Computed values

When L12 Zr3In is calculated with r2SCAN+rVV10, the net moment is 0.0 μB/atom.
We ran r2SCAN+rVV10 on the (0001) face of 1T-GeS2 (P-3m1, No. 164) and found that its surface energy is 0.1 J/m2.
We ran HSE06 on ZnAl2SnAs4 (Pmn21) and found that its calculated band gap is 1.5 eV.
We ran HSE06 on CS2 (Cmce) and found that its calculated least direct gap is 3.80 eV.
When Tl2LaBr5 (Pnma, No. 62) is calculated with r2SCAN+rVV10, the density is 6.14 g/cm³, the energy above competing phases is -28 meV/atom and the cohesive energy is 3.70 eV/atom. In the lab, Tl2LaBr5 (Pnma) shows a density of 5.98 g/cm³ (single crystal, 1% Ce-doped).
We ran r2SCAN+rVV10 on TiNb5SnTe (Fmmm, No. 69) (remark: the magnetic order is undecided) and found that its net moment is 0.0 μB/atom.
We ran r2SCAN on BiO2 (F-43m, No. 216) and found that its volume is 14 Å³/atom. In the lab, BiO2 (P21/m) shows a volume of 23.80 Å³/atom (298 K, diffraction).
When Cs5TlSc2(BO3)4 (P-1, No. 2) is calculated with r2SCAN, the density is 4.35 g/cm³, the energy above competing phases is 2 meV/atom and the cohesive energy is 5.58 eV/atom.
When CsSr2I5 (Cmcm, No. 63) is calculated with HSE06, the calculated band gap is 5.0 eV.
We ran HSE06 on GeV2O6 (P-1, No. 2) and found that its free path beyond which half of the heat is carried at 300 K by the Boltzmann equation in HSE06 is 33.0 nm, its share of the heat-carrying phonons' scattering that is by four-phonon collisions at 300 K by the Boltzmann equation in HSE06 is 5.1 % and its rise in the lattice thermal conductivity in HSE06 at 300 K with one isotope of each element is 0.7 %.
When Ti2CBr2 (P-3m1, No. 164) is calculated with r2SCAN+D4, the net moment is 0.0 μB/atom.
When YTc2Ge2 (I4/mmm, No. 139) is calculated with r2SCAN, the shear modulus is 29 GPa and the Young's modulus is 82 GPa.
We ran HSE06 on K2PrSbS4 (P21, No. 4) (remark: 4f levels left out) and found that its calculated band gap is 1.8 eV.
When Mg2TaN3 (Cmc21, No. 36) is calculated with a fit to the RPA's screening (on r2SCAN's bands), the inverse range of the screening is 1.33 Å⁻¹.
We ran HSE06 on Mg6Cd2SeS7 (P3m1, No. 156) and found that its calculated band gap is 2.5 eV.
When AgCu2TaTe4 (P-42m, No. 111) is calculated with r2SCAN, the volume is 29 Å³/atom.
We ran PBEsol on Rh4Zn3Al (Im-3m, No. 229) and found that its energy of formation is -0.6 eV/atom.
When AlTi4N5 (I4/mmm) is calculated with r2SCAN, the phonon-limited resistivity at 300 K along the best direction in r2SCAN is 20.37 μΩ cm, the ratio of the highest to the lowest resistivity by direction in r2SCAN is 4.03, the phonon-limited resistivity at 77 K by Ziman's formula in r2SCAN is 1.96 μΩ cm, the rise of the phonon-limited resistivity with temperature at 300 K in r2SCAN is 0.437 % per K, the Drude lifetime of the electrons at 300 K in r2SCAN is 4.6 fs and the plasma energy in r2SCAN is 6.27 eV.
When Cs3CuZnTe2I2 (I-4m2, No. 119) is calculated with r2SCAN, the volume is 38 Å³/atom.
We ran vdW-DF3-opt2 on Y2AsBr2 (R-3m, No. 166) and found that its density is 5.00 g/cm³, its energy above competing phases is -75 meV/atom and its states at Fermi level is 0.27 per eV per atom.
We ran r2SCAN on Ti5Si3C (P63/mcm, No. 193) and found that its phonon-limited resistivity at 300 K along the best direction is 37.48 μΩ cm, its ratio of the highest to the lowest resistivity by direction is 2.30, its phonon-limited resistivity at 77 K by Ziman's formula in r2SCAN is 8.03 μΩ cm, its rise of the phonon-limited resistivity with temperature at 300 K in r2SCAN is 0.390 % per K, its Drude lifetime of the electrons at 300 K in r2SCAN is 8.1 fs and its plasma energy in r2SCAN is 3.17 eV.
We ran r2SCAN on ThPtSb3 (Pbcm) and found that its energy of formation is -0.7 eV/atom.
We ran r2SCAN on KMgB4 (P6/mmm, No. 191) and found that its energy of formation is 0.1 eV/atom.
When IrSi3As3 (Cmc21) is calculated with r2SCAN, the bulk modulus is 115 GPa.
When Na2SnGeI3Br3 (R3) is calculated with r2SCAN, the electronic permittivity by r2SCAN is 5.08.
We ran HSE06 on GeSi7C8 (P63mc, No. 186) and found that its volume is 10 Å³/atom.
When GdYO3 (R-3, No. 148) is calculated with r2SCAN, the volume is 15 Å³/atom.
When AgCuZnAlSe4 (I-4) is calculated with r2SCAN, the volume is 23 Å³/atom.
We ran r2SCAN on IrPtP3S (P21, No. 4) and found that its volume is 15 Å³/atom.
When δ-GaSe (P63mc, No. 186) is calculated with DD-r2SCANH with spin-orbit coupling, the excess of the least direct gap over the band gap by DD-r2SCANH is 0.00 eV.
When In4SeS3 (Pmn21, No. 31) is calculated with r2SCAN+rVV10, the energy of formation is -0.6 eV/atom.
We ran r2SCAN+rVV10 on BaIn2SnTe4 (P-421c, No. 114) and found that its shear modulus is 13 GPa and its Young's modulus is 32 GPa.